Compound; Space group; Case; Theory; Remark; Result; lab value
orthorhombic Al12Ru3Fe; Amm2; -; CAM-B3LYP; -; calculated band-gap energy 2.95 eV; -
orthorhombic Cr2BaO5; Pmmn; -; DFT-LDA; -; net magnetization 0.00 μB per atom; -
hexagonal FeB; P-6m2; +1.5% uniaxial strain parallel to [1-100]; mBEEF; -; V/N 8.0 Å3/atom; unstrained FeB (Pnma): volume 8.23 Å³/atom (300 K, diffraction)
δ-AlK3F6; -; +2% biaxial strain parallel to (001); HSE06 hybrid DFT; -; "mass per unit volume 2.589 g cm⁻³; average nearest-neighbor distance 2.139 angstrom; minimum first-shell distance around F 1.804 angstrom; first-shell F bond distance (max.) 1.829 angstrom; relative change in the (001) interplanar spacing -0.658 %"; -
RuIr6Ni; P4/mmm; -; SevenNet-0 (machine-learned potential); -; V/N 14.1 Å3/atom; -
monoclinic NbAlO4; C2/m; -; r2SCAN+D3(BJ); doubtful; harmonic mean of the directional hole effective masses 2.916 m₀; -
TiMo2Si3Ge3; C2; -1.2% uniaxial strain along [010]; DFT (PBEsol); -; V/N 14.1 Å3/atom; -
cubic SnNiRe; F-43m; -; DFT (PBEsol); -; lowest zone-centre optic mode frequency (negative when imaginary) 149.3 1/cm; -
monoclinic BiK2SbO4; C2; -; r2SCAN meta-GGA; without LO-TO splitting; maximum zone-center phonon frequency (no LO-TO splitting) 608 1/cm; -
InMn2Rh3; P4/mmm; +1.6% uniaxial strain along [001], other dimensions held; EV93; -; "D(E) averaged from about 0.2 eV below to about 0.2 eV above EF 0.663 states/eV per atom; spin polarization near EF 70.22 %; largest atomic spin magnetic moment 3.559 μB"; -
C2H8ClN; C2/m; -; HSE06+BSE; -; "EB of the lowest-lying direct exciton 1.626 eV; first bright exciton energy EX 5.375 eV; index of refraction n at a wavelength of 589 nm accounting for electron-hole attraction 1.727"; -
tetragonal HfRb4Te4; I-42m; -; HSE06 hybrid DFT; doubtful: two programs disagree under PBEsol; lattice parameter c 14.77 angstrom; -